Calculated properties

* tetragonal Hg$_{2}$SeS (P$\bar{4}$m2), on the lattice of Cd2SeS: PET-MAD-S 1.6+D3(BJ) (machine-learned potential) bulk modulus 61 GPa
* Zn2SSe (P-4m2): DFT (PBEsol) bulk modulus 72 GPa
* LaYNb2O8 (C2): SevenNet-l3i5 (machine-learned potential) bulk modulus 110 GPa
* InGaS3 (R32): DFT (PBEsol) bulk modulus 86 GPa
* GeSc4Te7 (P-3m1): rVV10 bulk modulus 33 GPa
* rhombohedral Hf$_{2}$Nb$_{2}$VC$_{5}$ (R3m): PET-MAD-S 1.6 (machine-learned potential) bulk modulus 246 GPa
* 3C-SiC: LAK bulk modulus 220 GPa [expt.: bulk modulus 228 GPa (zinc-blende (B3, 3C), powder, 300 K, in situ synchrotron XRD)]
* monoclinic Sn$_{2}$PbSi$_{5}$ (Cm): MACE-MPA-0 (machine-learned potential) bulk modulus 55 GPa